First-principles data

rev-vdW-DF2 run on KAuTe [P63/mmc] finished: mean atomic volume = 31.0 Å3/atom [experimental value: volume = 30.36 Å³/atom (diffraction)]
r²SCAN run on potassium osmium bromide (KOsBr5) [Cmmm] finished: E_f = -0.61 eV per atom